| formula | space group | system | method | remark | highest zone-center phonon frequency [cm-1] | experiment |
|---|---|---|---|---|---|---|
| AlGaAg$_{2}$O$_{4}$ | P-6m2, no. 187 | - | PET-OMAD-S+D3(BJ) (machine-learned potential) | without LO-TO splitting | 740 | - |
| delafossite LaCuO2 | R-3m | - | HSE06 | without LO-TO splitting | 643 | highest zone-centre phonon = 652 cm⁻¹ (3-layer polytype, powder, Raman) |
| CaSnTe2 | P4/mmm | - | PET-MAD-S 1.6 (machine-learned potential) | without LO-TO splitting | 164 | - |
| Al$_{2}$GaIn$_{2}$P$_{5}$ | I-4m2, no. 119 | - | r²SCAN | without LO-TO splitting | 443 | - |
| Si$_{3}$GeSn$_{2}$ | P3m1, no. 156 | - | PBEsol | without LO-TO splitting | 452 | - |
| InGa2As3 | Imm2 | - | r²SCAN | without LO-TO splitting | 260 | - |
| CrB-type tantalum monoboride | - | +1.5% uniaxial strain along [001], other dimensions held | r²SCAN | without LO-TO splitting | 583 | - |
| InSc$_{2}$Se | R3m, no. 160 | - | MACE-MPA-0 (machine-learned potential) | without LO-TO splitting | 226 | - |
| BiSbSeTe$_{2}$ | P2/m, no. 10 | +0.75% uniaxial strain along [010] | rVV10 | without LO-TO splitting | 156 | - |
| rock-salt zirconium(IV) carbide | - | +2% uniaxial strain along [111] | PBEsol | without LO-TO splitting | 443 | unstrained ZrC (Fm-3m): zone-centre TO phonon = 13 THz, or 434 cm⁻¹ (zone-centre optical mode, TO and LO not distinguished) |
| strontium indium oxide | P2$_{1}$/m, no. 11 | - | PBEsol | without LO-TO splitting | 568 | - |
| AuAg3CsRbSb2 | Cm | - | HSE06 | without LO-TO splitting | 239 | - |
| KNaRb$_{2}$H$_{4}$ | Cmmm, no. 65 | - | PET-OMAD-S (machine-learned potential) | without LO-TO splitting | 826 | - |
| CrTi$_{4}$ | I4/m, no. 87 | - | SevenNet-l3i5 (machine-learned potential) | without LO-TO splitting | 214 | - |
| AlGaInN$_{3}$ | P3m1, no. 156 | -3% biaxial strain in the (11-20) plane | PBEsol | without LO-TO splitting | 785 | - |
| L12 Ir$_{3}$Ti | Pm-3m, no. 221 | at 20 GPa | HSE06 | without LO-TO splitting | 242 | - |
| MgCd2HgTe4 | Amm2 | - | r²SCAN | without LO-TO splitting | 250 | - |
| CaCuAl4Ge2 | R-3m | - | PBEsol | without LO-TO splitting | 310 | - |
| hexagonal-diamond germanium | - | -1.2% biaxial strain in the (11-20) plane | r²SCAN | without LO-TO splitting | 302 | unstrained Ge (4-layer polytype, P63/mmc): highest zone-centre phonon = 299 cm⁻¹ (powder, Raman) |
| SnCsF$_{2}$Br | Cm, no. 8 | +1.5% uniaxial strain along [010] | PBEsol | without LO-TO splitting | 392 | - |
| B$_{4}$AsSb$_{3}$ | R3m, no. 160 | - | PBEsol | without LO-TO splitting | 660 | - |
| In2PtAg | P4/mmm | - | PBEsol | without LO-TO splitting | 166 | - |
| LuScB2O6 | R-3 | -1% uniaxial strain along [0001] | r²SCAN | without LO-TO splitting | 1243 | - |
| CrNi3 | Pm-3m | on the lattice of CrIr3 | r²SCAN | doubtful: the cells may be in different spin or electronic states, so their differences needn't come from the stated change; without LO-TO splitting | 190 | - |